GeS<sub>2</sub> (Fdd2, orthorhombic), (1 0 0) surface, 6.4 Å film | WC | calculated smallest direct gap 1.348 eV
magnesium cadmium sulfide (Mg<sub>2</sub>Cd<sub>3</sub>S<sub>5</sub>) (R-3m, rhombohedral), (11-20) surface, 3.8 Å film | HISS | calculated smallest direct gap 2.770 eV
Cu2HgGeS3Se (Cm), (010) surface, 7.8 Å film | DFT-HSE06 | calculated smallest direct gap 2.063 eV
K2NaRhF6 (Fm-3m), (110) surface, 11.8 Å film | DFT-HSE06 | calculated smallest direct gap 4.094 eV
YTaN2O (Pnma) | DFT-HSE06 | calculated smallest direct gap 2.104 eV [experimental value: YTaN2O (alloy, Pnma): band gap = 2.1 eV (diffuse reflectance)]
CuAlSeTe (Cc, monoclinic), (0 1 0) surface, 12.2 Å film | DFT-PBEsol | calculated smallest direct gap 1.035 eV
SnGe<sub>4</sub>Se<sub>2</sub>Te<sub>3</sub> (R3m, rhombohedral) | DFT-PBEsol | calculated smallest direct gap 0.437 eV
scheelite HfGeO<sub>4</sub> | DFT-r2SCAN | calculated smallest direct gap 5.137 eV